Computed values

At the revPBE level, defect chalcopyrite CdGa2S4 (I-4) shows a calculated largest eigenvalue gap in the neighborhood of the Fermi level of 2.511 eV and a calculated gap between the highest occupied and lowest unoccupied levels of 2.511 eV. Experimentally, it has a band gap of 3.44 eV (defect chalcopyrite, 298 K).

At the HSE06+D3(BJ) level, a neutral F interstitial in θ-Al2O3 (C2/m) (30-atom cell) shows a calculated largest eigenvalue gap in the neighborhood of the Fermi level of 5.491 eV, a calculated gap between the highest occupied and lowest unoccupied levels of 0.619 eV, a total magnetization of the cell of 1 μ_B and a maximum local spin moment of 0.457 μ_B. When undoped Al2O3 (θ, C2/m) is measured, the band gap is 7.4 eV.

According to PBEsol, a neutral O-site vacancy (VO) in Zn4SO3 (P-43m) (32-atom host supercell) has a calculated largest eigenvalue gap in the neighborhood of the Fermi level of 0.851 eV and a calculated gap between the highest occupied and lowest unoccupied levels of 0.851 eV.

At the PBEsol level, a Zr-on-Bi substitution (ZrBi) in LaBiAl2O6 (lanthanum bismuth aluminum oxide) (R32) (1 out of 4) shows a calculated largest eigenvalue gap in the neighborhood of the Fermi level of 3.142 eV and a calculated gap between the highest occupied and lowest unoccupied levels of 0.000 eV.

According to vdW-DF-cx, a neutral W-on-Mo antisite (WMo) (next to 1 S and 5 Se) in WMoS2Se2 (Pm) (24-atom host supercell) has a calculated largest eigenvalue gap in the neighborhood of the Fermi level of 0.798 eV and a calculated gap between the highest occupied and lowest unoccupied levels of 0.798 eV. Experimentally, WMoS2Se2 (alloy, P63/mmc) has an optical gap of 1.74 eV (nanostructure, UV-Vis absorbance).

According to GFN1-xTB (tight binding), neutral interstitial H (H_i) in GeSi3 (C2/m) (32-atom host supercell) has a calculated largest eigenvalue gap in the neighborhood of the Fermi level of 0.329 eV and a calculated gap between the highest occupied and lowest unoccupied levels of 0.000 eV.

At the HSE06 level, a Cd-on-Al substitution (CdAl) (site 2 of 4) in Al4Se3S (P3m1) (1 out of 16) shows a calculated largest eigenvalue gap in the neighborhood of the Fermi level of 1.264 eV, a calculated gap between the highest occupied and lowest unoccupied levels of 0.000 eV, a total magnetization of the cell of 0.968 μ_B and a maximum local spin moment of 0.084 μ_B.

At the PBE0@PBE level, BiAgSeTe (R3m) shows a calculated largest eigenvalue gap in the neighborhood of the Fermi level of 1.424 eV and a calculated gap between the highest occupied and lowest unoccupied levels of 1.424 eV.

According to HSEsol, Cs2Tl2Cl3F3 (R3m) has a calculated largest eigenvalue gap in the neighborhood of the Fermi level of 3.143 eV and a calculated gap between the highest occupied and lowest unoccupied levels of 3.143 eV.

At the PBE+D3(BJ) level, SnSi5C6 (R3) shows a calculated largest eigenvalue gap in the neighborhood of the Fermi level of 2.364 eV and a calculated gap between the highest occupied and lowest unoccupied levels of 2.364 eV.

According to HSE06, the neutral O self-interstitial (O_i) in MgO (magnesium oxide) (R-3m) (biaxially strained by -2.4% in the (111) plane, cell of 32 atoms) has a calculated largest eigenvalue gap in the neighborhood of the Fermi level of 6.668 eV and a calculated gap between the highest occupied and lowest unoccupied levels of 6.668 eV. When undoped MgO (Fm-3m) is measured, the band gap is 7.6 eV.

According to PBE, a H-on-F substitution (HF) in LiF (lithium fluoride) (1 out of 27) has a calculated largest eigenvalue gap in the neighborhood of the Fermi level of 6.847 eV and a calculated gap between the highest occupied and lowest unoccupied levels of 6.847 eV. Measurements on undoped LiF (Fm-3m) find a band gap of 13.6 eV (direct, at zone centre).

At the LDA level, a neutral Se-site vacancy (VSe) (next to 2 Bi and 1 Sb) in a sheet of BiSbSe3 (20-atom host supercell) shows a calculated largest eigenvalue gap in the neighborhood of the Fermi level of 0.307 eV and a calculated gap between the highest occupied and lowest unoccupied levels of 0.307 eV.

At the TPSS level, a neutral Se-site vacancy (VSe) in LiSbSe2 (R-3m) (28-atom host supercell) shows a calculated largest eigenvalue gap in the neighborhood of the Fermi level of 0.808 eV and a calculated gap between the highest occupied and lowest unoccupied levels of 0.808 eV.

At the PBE0 level, TlI (thallium iodide) (I4/mmm) (biaxially strained by +1% in the (001) plane) shows a calculated largest eigenvalue gap in the neighborhood of the Fermi level of 3.760 eV and a calculated gap between the highest occupied and lowest unoccupied levels of 3.760 eV. In the lab, unstrained TlI (Cmcm) shows a band gap of 2.8 eV.

At the rSCAN level, a Li-on-Cd substitution (LiCd) in CdZnTe2 (cadmium zinc telluride) (P3m1) (doped with 11.1% lithium and biaxially strained by -0.5% in the (0001) plane) shows a calculated largest eigenvalue gap in the neighborhood of the Fermi level of 1.206 eV and a calculated gap between the highest occupied and lowest unoccupied levels of 0.000 eV.